Calculated properties

In the lab, unstrained BaIn2O4 (monoclinic, P21/c) shows a band gap of 2.8 eV (powder, diffuse reflectance). When BaIn2O4 (space group P2_1/m, No. 11) ((100) in-plane biaxial strain of +0.8%) is calculated with HSE06, the calculated band gap is 3.6 eV. We ran r2SCAN+rVV10 on CdSn3Zn2O6 (space group Cmm2, No. 35) and found that its volume is 17 Å³ per atom. We ran HSE12s on Mg6Pd2AlGa (space group Pmm2) (-0.5% uniaxial strain along [010]) and found that its density of states within about 0.2 eV of the Fermi level is 0.316 states/eV per atom and its uniaxial stress, positive in tension is -0.399 GPa. When Pb2SeS3 (space group Pmc2_1, No. 26) is calculated with r2SCAN, the energy relative to the Fmm2 order is -1.999 meV/atom. When Ti2SSe3 (space group P-1, No. 2) is calculated with vdW-DF2, the density of states within about 0.4 eV of the Fermi level is 0.302 states/eV per atom. When TiNbBi (space group P4/nmm, No. 129) is calculated with AM05 (remark: doubtful: it includes the strain energy of another functional's geometry), the energy of formation is -0.1 eV per atom. We ran TASK on Cs2MgGeS4 (space group I-42m) and found that its hole mass (harmonic mean over directions) is 1.071 m_e. When CaH2 (space group P42/mnm) is calculated with r2SCAN+D3(BJ), the onset of strong absorption (10 per μm) is 4.312 eV, the reflectance at 589 nm is 9.111 %, the refractive index at 589 nm is 1.865, the extinction coefficient at 589 nm is 0.000, the refractive index at 193 nm is 1.801 and the extinction coefficient at 193 nm is 0.472. When CoGe2 (space group P42/mnm) is calculated with RPA@r2SCAN, the energy relative to the I4/mcm structure is 100.7 meV/atom. When CdSnO3 (space group R32) is calculated with PBEsol, the mean electron mass is 0.15 electron masses. We ran PBEsol on NaAlSe2 (space group I-42d, No. 122) (-0.8% axial strain in the [110] direction) and found that its hole mass (harmonic mean over directions) is 0.551 m_e, its energy relative to the unstrained cell is 0.008 meV/atom and its uniaxial stress, positive in tension is -0.019 GPa. In experiments on unstrained SiO2 (P42/mnm), the optical gap is 8.75 eV (single crystal, 290 K, optical absorption threshold). When silicon dioxide (SiO2) (space group P1, No. 1) (+2% axial strain in the [100] direction) is calculated with B3LYP, the calculated smallest direct gap is 7.782 eV.